We ran DFT (PBEsol) on monoclinic Ta2O5 (space group No. 12) (-1.5% (010) biaxial strain) and found that its volume is 17.6 Å3/atom. As measured, unstrained Ta2O5 (Pmmm) has a volume of 12.73 Å³/atom (diffraction). When cubic CoFe3N4 (space group No. 215) is calculated with OFR2, the volume is 9.3 Å3/atom. We ran DFT (r2SCAN) on CsLiHgF6 (space group P-31c) and found that its volume is 18.6 Å3/atom. We ran DFT (PBEsol) on cubic TiGe (space group No. 198) and found that its volume is 15.9 Å3/atom. When cubic SiCl4 (space group No. 217) is calculated with DFT-LDA, the volume is 29.0 Å3/atom. We ran r2SCAN+rVV10 on r-BN (under 6 GPa) and found that its volume is 7.9 Å3/atom. Experimentally, BN (F-43m) at ambient pressure has a volume of 5.91 Å³/atom (diffraction). We ran PET-MAD-S 1.6 (machine-learned potential) on tetragonal ZnHg2Sn2Se5 (space group No. 119) and found that its volume is 31.3 Å3/atom. We ran EAM (force field) on L12 Co3Al (+1.5% (001) biaxial strain) and found that its volume is 10.0 Å3/atom. When half-Heusler NiYSb (+1.6% (001) biaxial strain) is calculated with DFT (r2SCAN), the volume is 21.7 Å3/atom. Experiment gives unstrained NiYSb (F-43m) a volume of 20.96 Å³/atom (diffraction). We ran DFT (r2SCAN) on tetragonal ordered Al0.5Ga0.5Te (space group No. 129) (-1% (001) biaxial strain) and found that its volume is 24.7 Å3/atom. We ran hybrid DFT (HSE06) on tetragonal PtTa2SiGe (space group No. 87) and found that its volume is 15.4 Å3/atom. We ran r2SCAN+D3(BJ)-ATM on orthorhombic TaTe2 (space group No. 42) and found that its volume is 27.9 Å3/atom. As measured, TaTe2 (C2/m) has a volume of 26.32 Å³/atom (diffraction).